First-principles data

According to MACE-MPA-0 (machine-learned potential), CrTi6C4Al in P-6m2 (+0.5% biaxial strain in the (0001) plane) has an average volume per atom of 12.6 Å^3/atom.
According to rVV10, VTe in Cmcm has a magnetic moment of 0.00 μ_B/atom.
According to DFT-PBEsol, Al2GaInN4 in P-42m (biaxially strained by +1% in the (001) plane, cell otherwise fixed) (remark: without LO-TO splitting) has a top zone-centre optical mode of 651 cm⁻¹.
At the MACE-MPA-0 (machine-learned potential) level, AlGaB2N4 in P-6m2 (remark: doubtful: it includes the strain energy of another functional's geometry) shows a ΔHf of -0.18 eV/atom.
At the rev-vdW-DF2 level, RuO4 in C2/c shows a calculated Eg of 2.33 eV.
According to SevenNet-0 (machine-learned potential), Cd2SeSO8 in Amm2 has a K0 of 50 GPa.
Measurements on AlAs (zinc blende, F-43m) find a highest zone-centre phonon of 363 cm⁻¹ (Raman). At the PBE+D3(BJ) level, WZ AlAs (remark: without LO-TO splitting) shows a top zone-centre optical mode of 364 cm⁻¹.
According to DFT-PBEsol, Hf2CaSrO6 in Fm-3m has a ρ of 7.122 g cm⁻³, a mean distance to the closest neighbouring atom of 2.207 Å, an a-axis length of 8.151 Å and a mean distance between the hafnium site and the 6 closest atoms of 2.038 Å.
According to SevenNet-l3i5 (machine-learned potential), TaCrSe4 in Cmmm has an average volume per atom of 23.0 Å^3/atom.
At the SevenNet-0 (machine-learned potential) level, AlIn5P6 in Cm (+1.5% strain applied along the [001] axis) shows a ΔE vs. the undeformed cell of 1.140 meV atom⁻¹ and a σ (uniaxial, tension positive) of 0.976 GPa.
At the MACE-MPA-0+D3(BJ) (machine-learned potential) level, TiHfBiLiO6 in F-43m shows a ΔHf of -2.61 eV/atom.
At the DFT-r2SCAN level, CsO3Br in R3m shows a lowest optical-branch frequency at the BZ center (negative for an imaginary mode) of 77.63 cm⁻¹.
At the DFT-r2SCAN level, YLu2ScO6 in R3 (+1% biaxial strain in the (11-20) plane) shows a ΔE vs. the undeformed cell of 1.736 meV atom⁻¹ and a mean biaxial stress (tension positive) of 2.396 GPa.
According to revPBE, L12 Fe3Pt in Pm-3m has a density of states within about 0.2 eV of the Fermi energy of 1.079 states/eV per atom, an average band velocity magnitude at EF of 2.860 10⁵ m/s, a spin polarisation of the electronic states near the Fermi level of -71.82 %, a Voigt–Reuss–Hill shear modulus of 20.01 GPa, a polycrystalline Young's modulus (Hill) of 57.84 GPa and a single-crystal elastic constant C11 of 181.2 GPa.
At the PET-OMat-S (machine-learned potential) level, Ta4CN in P31m shows a ΔHf of -0.78 eV/atom.
At the PET-OMat-S (machine-learned potential) level, AlInCuTi in P4mm shows a ΔHf of -0.19 eV/atom.